Calculated properties

optB88-vdW gives hexagonal chromium disilicide (at 4.5 GPa) a volume of 11.7 Å³ per atom. As measured, CrSi2 (P6422) at ambient pressure has a volume of 12.02 Å³/atom (diffraction).

SevenNet-0 (machine-learned potential) gives TaRhIr2 [P4/mmm] a lowest optical phonon at the zone centre (negative if imaginary) of 48.32 cm⁻¹.

rigid-ion Morse (force field) predicts that MgZnO$_2$ [P3m1] (+1.2% uniaxial strain along [0001]) has a volume of 11.9 Å³ per atom.

GGA-PBEsol predicts that Sn4BNS2 [#164] has a volume of 18.2 Å³ per atom.